crystal & symmetry & case & method & remark & result & lab value \\
\hline
TiSi$_4$C$_5$ & I$\bar{4}$ & +3.6% biaxial strain in (001), no Poisson relaxation & DFT (PBEsol) & - & frequency of the lowest Γ-point optical mode (negative values denote imaginary frequencies) 278.9 cm⁻¹; average ε$_∞$ 10.03; static refractive index n(0) averaged over directions 3.167; linear birefringence (e-ray index minus o-ray index) -0.036 & - \\
AgCuIn$_2$Te$_4$ & I$\bar{4}$2m & - & r2SCAN+D3(BJ) & - & cell volume per atom 31.5 Å3/atom & - \\
Si-III & - & - & SCC-DFTB (tight binding) & - & cell volume per atom 18.5 Å3/atom & volume 18.26 Å³/atom (diffraction) \\
GeInSbSe & P3m1 & constrained to the GeGaSbSe lattice & SevenNet-l3i5+D3(BJ) (machine-learned potential) & without LO-TO splitting & highest phonon wavenumber at q = 0 (without LO–TO splitting) 258 cm⁻¹ & - \\
Cs$_5$F$_4$I & C2/m & - & r2SCAN+D4 & - & frequency of the lowest Γ-point optical mode (negative values denote imaginary frequencies) 28.29 cm⁻¹; average ε$_∞$ 2.400; static refractive index n(0) averaged over directions 1.549 & - \\
Sr$_2$Zn$_3$CdGe$_2$Si$_2$ & C2 & - & PET-OMAD-S (machine-learned potential) & doubtful: the cell and its end members may not have kept one structure & energy of mixing ΔE$_{mix}$ (reference states: SrZn$_2$GeSi and SrCd$_2$GeSi, both in space group I4mm) 10.96 meV/atom & - \\
ZnAl$_2$SeTe$_3$ & P1 & -2.25% axial strain in the [001] direction & hybrid DFT (HSE06) & - & theoretical band gap E$_g$ 2.46 eV & - \\
VNbCN & P4/nmm & - & DFT (PBEsol) & - & theoretical band gap E$_g$ 0.00 eV & - \\
Al$_3$BP$_3$Sb & P3m1 & - & DFT-LDA & doubtful: it includes the strain energy of another functional's geometry & formation energy per atom -0.10 eV atom⁻¹ & - \\
In$_5$N$_4$P & R3m & - & DFT (r2SCAN) & - & DOS within ~0.2 eV of E$_F$ 0.064 states/eV per atom & - \\
LiCuInAlTe2S2 & P1 & - & hybrid DFT (HSE06) & - & maximum zone-centre vibrational frequency of the computational cell 419.3 cm⁻¹; energy of mixing ΔE$_{mix}$ (reference states: LiCuInAlTe$_4$ and LiCuInAlS$_4$, both in space group I$\bar{4}$) 28.96 meV/atom & - \\
BaSrSn$_2$Se$_4$ & P2/m & - & DFT (r2SCAN) & - & electron effective mass 0.24 m₀ & - \\
Al3SbS4Se2 & Cm & - & DFT (r2SCAN) & - & hole effective mass m$_h$* harmonically averaged over directions 1.081 m₀ & - \\
CdMg2S2Se & R3m & at 4 GPa & HISS & without LO-TO splitting & highest phonon wavenumber at q = 0 (without LO–TO splitting) 377 cm⁻¹ & - \\
Sr$_2$Ca$_4$TeSe$_5$ & C2 & shear strain of +1.12% between the [100] and [010] directions & hybrid DFT (HSE06) & without LO-TO splitting & highest phonon wavenumber at q = 0 (without LO–TO splitting) 227 cm⁻¹ & - \\
ZrNb$_3$C$_2$N$_2$ & P4/mmm & constrained to the TiNb$_3$C$_2$N$_2$ lattice & r2SCAN+SOC & - & theoretical band gap E$_g$ 0.00 eV & - \\
ordered CdS$_{0.75}$Se$_{0.25}$ & Pmm2 & - & DFT (PBEsol) & - & theoretical band gap E$_g$ 0.80 eV & - \\
LaCuO$_3$ & R$\bar{3}$c & - & DFT (PBEsol) & without LO-TO splitting & highest phonon wavenumber at q = 0 (without LO–TO splitting) 591 cm⁻¹ & - \\
Ga4PAsSb2 & R3m & at 1.5 GPa & DFT (r2SCAN) & without LO-TO splitting & highest phonon wavenumber at q = 0 (without LO–TO splitting) 361 cm⁻¹ & - \\
NaLiPd3O4 & Imm2 & - & hybrid DFT (HSE06) & - & average distance d$_{avg}$ from Li to the 4 nearest atoms 2.108 angstrom & - \\
SrMgSF$_2$ & P4mm & - & PET-MAD-S 1.6 (machine-learned potential) & - & G$_H$ 30.14 GPa; polycrystalline Young's modulus (Hill) 77.88 GPa; second-order elastic constant C$_{11}$ 137.2 GPa; second-order elastic constant C$_{12}$ 46.51 GPa; second-order elastic constant C$_{13}$ 52.46 GPa; second-order elastic constant C$_{33}$ 54.76 GPa & - \\
CaZnGe & P4/nmm & constrained to the CaZnSn lattice & HSEsol & - & theoretical band gap E$_g$ 0.00 eV & - \\
Sc$_2$CAs & P6$_3$/mmc & - & DFT (PBEsol) & - & frequency of the lowest Γ-point optical mode (negative values denote imaginary frequencies) 87.94 cm⁻¹ & - \\
Ti$_3$CuRh$_2$ & P4/mmm & - & BEEF-vdW & - & theoretical band gap E$_g$ 0.00 eV & - \\